Computed values

formula	space group	case	method	remark	highest phonon wavenumber at q = 0 (without LO–TO splitting) [1/cm]	lab value
ordered Hg0.5Zn0.5S	P3m1	-	PBE+D3(BJ)	without LO-TO splitting	330	-
InGaPAs	Pmm2	+1% biaxial strain in the (100) plane	PW91	without LO-TO splitting	308	-
B1 O3 Sb1	P2_1/m	-	GGA-PBE	without LO-TO splitting	1198	-
Nb5Al2C3	R-3m	-	PET-OMAD-S (machine-learned potential)	without LO-TO splitting	636	-
O6 Pb1 Sc2 Sn1	Pmn2_1	-	MACE-MPA-0 (machine-learned potential)	without LO-TO splitting	606	-
cubic Laves phase NaPt2	-	-	GGA-PBE	without LO-TO splitting	232	-
Te2 Zr1	P-3m1	(0001)-plane biaxial strain: +1.5%, cell clamped out of plane	PBE+D3(BJ)	without LO-TO splitting	218	-
As1 In4 P1 Sb2	R3m	-	PET-OMAD-S (machine-learned potential)	without LO-TO splitting	296	-
LaAlSi	I41md	-	GGA-PBE	without LO-TO splitting	410	highest zone-centre phonon 422 cm⁻¹ (body-centered tetragonal, LaPtGe-type, single crystal, 300 K, polarized Raman spectroscopy)
MgGaCH	P4/mmm	in the unit cell of MgAlCH	SevenNet-l3i5 (machine-learned potential)	without LO-TO splitting	485	-
Cd5 Hg1 S6	P3m1	in the unit cell of Cd5HgSe6	PET-OMat-S (machine-learned potential)	without LO-TO splitting	232	-
H2 K1 Li1 S2	P-4m2	external pressure of 4 GPa	PET-OMAD-S (machine-learned potential)	without LO-TO splitting	2499	-
α-quartz BeF2	P3_121	-	GGA-PBEsol	without LO-TO splitting	859	-
As3 In5 P1 Sb1	R3m	-	GGA-PBEsol	without LO-TO splitting	296	-
NaTaSeS	P-6m2	-	DFT-LDA	without LO-TO splitting	387	-
ordered CdS0.2Se0.8	R3m	-	Stillinger-Weber (force field)	without LO-TO splitting	358	-